| Crystal | Space group | experiment | Theory | Phonon-limited resistivity at 300 K [μΩ cm] |
|---|---|---|---|---|
| Y3AlBr3 | Pm-3m | - | DFT (r2SCAN) | 29 |
| Li6SiAs | P4/mmm | - | DFT (PBEsol) | 20 |
| Nb3PdAu | I4mm | - | DFT (r2SCAN) | 22 |
| tetragonal lanthanum rhodium germanide (LaRh₂Ge₂) | I4/mmm, #139 | - | DFT (PBEsol) | 25 |
| ReO3 | P6322 | ReO3 (Pm-3m): resistivity 6.95 μΩ cm (300 K) | DFT (r2SCAN) | 18 |
| tetragonal Y-Mg-Ru compound Y₃MgRu₂ | P4/mmm, #123 | - | DFT (PBEsol) | 16 |
| tetragonal lanthanum platinum silicide (LaPtSi₃) | I4mm, #107 | - | DFT (r2SCAN) | 22 |
| B2 LuRh | - | - | DFT (r2SCAN) | 4 |
| tetragonal cesium zinc antimonide (CsZn₂Sb₂) | I4/mmm, #139 | - | DFT (PBEsol) | 41 |
| orthorhombic yttrium aluminum carbide (YAlC) | Cmcm, #63 | - | DFT (PBEsol) | 21 |
| rhombohedral Li-Pt-Cu compound LiPt₂Cu₂ | R3̄m, #166 | - | DFT (r2SCAN) | 4 |
| hexagonal Sc-Cd compound ScCd₃ | P6₃/mmc, #194 | - | DFT (r2SCAN) | 19 |